Simulation summary

| Compound | Space group | System | Method | Remark | Highest zone-center phonon [cm⁻¹] | measured |
|---|---|---|---|---|---|---|
| B1 HfN | - | - | PBE | without LO-TO splitting | 485 | - |
| SiGe | P$\bar{6}$m2, #187 | -1.5% biaxial strain in the (10-10) plane, other dimensions held | MACE-MPA-0 (machine-learned potential) | without LO-TO splitting | 421 | Si0.5Ge0.5 (diamond-type random alloy, Fd-3m): highest zone-centre phonon 490 cm⁻¹ (film, 300 K, Raman scattering) |
| Sc$_{2}$AlGa$_{2}$N$_{5}$ | R3m, #160 | - | PET-OMat-S (machine-learned potential) | without LO-TO splitting | 700 | - |
| WSeTe | - | free-standing 2D crystal, +2.4% biaxial strain in its plane | rev-vdW-DF2 | without LO-TO splitting | 266 | - |
| Ba$_{2}$LaSbO$_{6}$ | R$\bar{3}$, #148 | +2% biaxial strain in the (0001) plane | PET-OMat-S (machine-learned potential) | without LO-TO splitting | 651 | - |
| WS$_{2}$ | - | free-standing 2D crystal | PBEsol | without LO-TO splitting | 438 | - |
| GaAs | F-43m | on the lattice of GaP | revPBE | without LO-TO splitting | 293 | unstrained GaAs (F-43m): highest zone-centre phonon 269.1 cm⁻¹ (polycrystal, 295 K, micro-Raman) |
| MgTiO3 | P4mm | - | MACE-MPA-0 (machine-learned potential) | without LO-TO splitting | 847 | MgTiO3 (R-3): highest zone-centre phonon 714 cm⁻¹ (powder, 293 K, Raman spectroscopy) |
| PtCuAl3 | P3m1 | +2% biaxial strain in the (0001) plane, other dimensions held | r2SCAN | without LO-TO splitting | 366 | - |
| cubic WO$_{3}$ | - | +3% biaxial strain in the (001) plane | PBE | without LO-TO splitting | 536 | - |
| Ba2ZrNbO6 | P4/mmm | - | PBE | without LO-TO splitting | 621 | - |
| Ag$_{2}$Hg | P6/mmm, #191 | - | PBEsol | without LO-TO splitting | 156 | - |